{"formula": "kagome FeSn", "sg": "P6/mmm, no. 191", "case": "(20-21) face", "experiment": "FeSn (hexagonal kagome (alternating Fe3Sn and Sn2 layers), P6/mmm): work function 4.1 eV (film, (0001) face, secondary electron cut-off photoemission)", "xc": "r²SCAN", "electron work function [eV]": 4.2}
{"formula": "tetragonal strontium iridium gallium silicide (SrIr2GaSi)", "sg": "P4/nmm, no. 129", "case": "(1 1 2) face", "xc": "r²SCAN", "electron work function [eV]": 3.7}
{"formula": "Y3Ni2Si2", "sg": "Pbcm", "case": "(111) surface", "xc": "r²SCAN", "electron work function [eV]": 3.0}
{"formula": "A15 Ti3Pt", "case": "(2 2 1) face", "xc": "r²SCAN", "electron work function [eV]": 3.6}